First-principles data

Bi2 Mn1 Te4 (space group #166) | r2SCAN+rVV10 | average volume per atom 31.9 Å³ per atom; vs experiment: volume 31.69 Å³/atom (diffraction)
Bi2 S5 (space group #5) | r2SCAN+rVV10 | average volume per atom 25.0 Å³ per atom
BaZnO (space group Cmcm) | r2SCAN | average volume per atom 19.2 Å³ per atom
Ba1 F8 W1 (space group #33) | r2SCAN | average volume per atom 14.3 Å³ per atom
Al1 Fe4 Ge1 O8 (space group #146) | r2SCAN | average volume per atom 10.3 Å³ per atom
Be3As2 (space group I-42d) | r2SCAN+rVV10 | average volume per atom 14.7 Å³ per atom
CuAuSe2 (space group C2/m) | r2SCAN+rVV10 | average volume per atom 19.6 Å³ per atom
Ga1 O1 Sr1 (space group #11) | r2SCAN | average volume per atom 17.6 Å³ per atom
As1 Be1 P1 Si1 (space group #9) | r2SCAN | average volume per atom 17.8 Å³ per atom
β-Fe2O(PO4) (space group #141) | r2SCAN+U | average volume per atom 11.2 Å³ per atom; vs experiment: volume 11.08 Å³/atom (293 K, diffraction)
Co1 O3 Sb1 (space group #148) | r2SCAN+U+rVV10 | average volume per atom 13.1 Å³ per atom
Au2Sc2SnS4 (space group Cm) | r2SCAN+rVV10 | average volume per atom 20.7 Å³ per atom